We ran DFT (r2SCAN) on Nb3VSn2 [Amm2, orthorhombic] and found that its formation energy is -0.1 eV per atom. When Zr2NbCo2 [Immm, orthorhombic] is calculated with DFT (LDA), the density of states within about 0.2 eV of the Fermi level is 0.921 states/eV per atom. We ran vdW-DF-C09 on Cs2TiF6 [P-3m1, trigonal] and found that its volume is 17 Å³ per atom. In experiments on it, the volume is 18.59 Å³/atom (295 K, diffraction). When AuInSSe [I212121, orthorhombic] is calculated with optB88-vdW, the volume is 27 Å³ per atom. When Cu2In3 [P-3m1] is calculated with DFT (r2SCAN) (remark: without LO-TO splitting), the highest zone-center phonon frequency is 168 cm⁻¹. When MgSO4 [I-4, tetragonal] is calculated with hybrid DFT (HSE06), the volume is 18 Å³ per atom. In the lab, MgSO4 (Pnma) shows a volume of 11.35 Å³/atom (diffraction). We ran DFT-PBEsol on Y3ScC2S2 [P3m1] and found that its bulk modulus is 117 GPa. We ran hybrid DFT (HSE06) on TaRu4CN4 [P3m1, trigonal] and found that its calculated band gap is 0.0 eV.